First-principles data

FeAlO3 (R32, no. 155), at 6 GPa by PET-OMat-S (machine-learned potential) → volume per atom 9.4 Å³/atom; vs experimental value: FeAlO3 (Pna21) at ambient pressure: volume 9.85 Å³/atom (298 K, diffraction)
HfZr2SnS8 (I-4, no. 82) by GGA-PBEsol → volume per atom 20.3 Å³/atom